r2SCAN with the RPA's correction predicts that a neutral O monovacancy in tetragonal MnV₂O₄ (space group I4₁/amd, #141) has a RPA-corrected oxygen vacancy formation energy of 5.45 eV.
DFT (r2SCAN) predicts that a (111̄)-oriented TlHgSe surface (space group P2₁/c, #14) has a surface energy of 0.15 J m⁻².
r2SCAN+rVV10 predicts that Ba₂MgAl₇ (space group C222, #21) has a net magnetization of 0.00 μB per atom.
DFT (r2SCAN) gives a (011̄8)-oriented Fe₂Co₂Al surface (space group R3̄m, #166) a WF of 4.44 eV.
DFT (r2SCAN) predicts that Rb2HfF6 (space group P-3m1) has a V/N of 17.1 Å³/atom. When it is measured, the volume is 17.43 Å³/atom (diffraction).
DFT (r2SCAN) predicts that the (010) surface of HfTa2C3 (space group Immm) has an Ead (intact H₂, r2SCAN) of -0.17 eV.
hybrid DFT (HSE06) predicts that Sc₄InN₃ (space group P6₃/mmc, #194) has a computed band gap Eg of 0.00 eV.
r2SCANh predicts that InAl31C16Se8S8 (space group P1) has a computed electronic band gap Eg with SOC included of 2.37 eV, a D_calc of 3.32 g/cm³ and a ΔE vs. competing phases of 25 meV per atom.
DFT (r2SCAN) predicts that GdTh₅ (space group Cmmm, #65) has a formation energy of 0.04 eV/atom.
DFT (r2SCAN) predicts that TiGaGe (space group Cmcm, #63) has a bulk modulus of 116 GPa.
the study of a defect (r2SCAN, against HSE06's band edges, with one trapped carrier's self-interaction removed) predicts that a Na interstitial defect in K2NiF4-type Ca₂SiO₄ has a defect formation energy (DFE) with EF at the center of the band gap, under defect-favoring growth conditions of 2.98 eV and a formation energy of the interstitial with the Fermi level at midgap, referenced to the pure element of 2.89 eV.
DFT (r2SCAN) predicts that TaNbV (space group Fmm2, #42) has a bulk modulus of 166 GPa.
r2SCAN for the defects, against the other code's G0W0 band edges gives MgCdGe₂P₄ (space group I4̄, #82) a p-type limit of EF − EV(G0W0) of 0.65 eV and a depth of the n-type pinning level below the G₀W₀ quasiparticle CBM of 0.16 eV.
DFT (r2SCAN) predicts that the (110) surface of γ-TiAl (space group P4/mmm) has a ΔE_CO* (r2SCAN) of -2.255 eV.
DFT (r2SCAN) gives the (20-1) surface of Ca2AgSn2 (space group C2/m) a surface energy of 0.60 J m⁻².
r2SCAN+U+rVV10 predicts that NiGeTeO₆ (space group P4₂nm, #102) has a D_calc of 6.43 g/cm³ and a ΔE vs. competing phases of -8 meV per atom.
r2SCAN+rVV10 predicts that a N interstitial defect in HgSn₃SbP (space group P2₁/m, #11) has an E_bind (single N interstitial) of -0.31 eV, an effective volume of one added nitrogen atom of 15.7 Å³ and a change in total cell magnetisation on addition of one nitrogen atom of 0.00 μB.
G₀W₀@r2SCAN predicts that MgAs₂ (space group I4₁22, #98) has a computed G₀W₀ quasiparticle band gap of 1.72 eV.
hybrid DFT (HSE06) gives Sr₂MgGa₃ (space group Cm, #8) a V/N of 25.6 Å³/atom.
hybrid DFT (HSE06) gives MgZn₃Te₄ (space group I4̄2m, #121) a computed minimum direct energy gap of 2.46 eV and a computed electronic band gap Eg with SOC included of 2.16 eV. As measured, MgZn3Te4 (alloy, F-43m) has a band gap of 2.4 eV (UV-vis-NIR transmittance).
r2SCAN+rVV10 gives Li₂MnI₆ (space group R3̄, #148) a bulk modulus of 16 GPa.
r2SCAN+rVV10 predicts that Ga₂GeO₅ (space group Pnnm, #58) has a V/N of 12.2 Å³/atom.
DFT (r2SCAN) predicts that PtGa (space group P6₃/mmc, #194) has a formation energy of -0.71 eV/atom. As measured, PtGa (P213) has a formation enthalpy of -115 kJ/mol (give or take 0.024, by direct synthesis calorimetry).
r2SCAN+rVV10 gives Hf₃SnC (space group Cmcm, #63) an elongation ratio of the Wulff shape of 1.02, a Wulff shape flatness of 1.203, a percentage of total facet area from the dominant form in the equilibrium morphology of 39 %, a surface energy weighted by Wulff facet area fractions of 2.08 J m⁻², a ΔEf (5 nm particle) of -0.446 eV/atom and a particle sphericity from the Wulff construction of 0.92.
DFT (r2SCAN) predicts that Tm₇TiTa₈C₁₆ (space group P1̄, #2) has a D_calc of 11.94 g/cm³, a ΔE vs. competing phases of 17 meV per atom and a D(EF) of 0.14 per eV per atom.
DFT (r2SCAN) predicts that a (001)-oriented NbMoN₂ surface (space group Pmmn, #59) has a surface energy of 1.84 J m⁻².
DFT (r2SCAN) gives MgPtIn (space group F4̄3m, #216) a formation energy of -0.69 eV/atom.
hybrid DFT (HSE06) predicts that Sr₃Ta₅O₁₅ (space group P4/mbm, #127) has a net magnetization of 0.00 μB per atom.
DFT (r2SCAN) predicts that ThZn₁₁ (space group I4₁/amd, #141) has a D_calc of 8.46 g/cm³, a ΔE vs. competing phases of -7 meV per atom, a cohesive energy per atom of 2.05 eV/atom and a D(EF) of 0.31 per eV per atom.
r2SCAN+rVV10 gives a (100)-oriented cubic double perovskite Sr₂AlNbO₆ surface an electron affinity (semilocal DFT) of 1.77 eV and a VBM depth below vacuum (semi-local functional) of 5.26 eV.
r2SCAN+rVV10 predicts that a (001)-oriented Sc₂S surface (space group P4/nmm, #129) has a WF of 3.62 eV.
HSEsol predicts that HfW₂O₈ (space group C2/c, #15) has a computed minimum direct energy gap of 4.76 eV, a D_calc of 8.22 g/cm³ and a ΔE vs. competing phases of 37 meV per atom.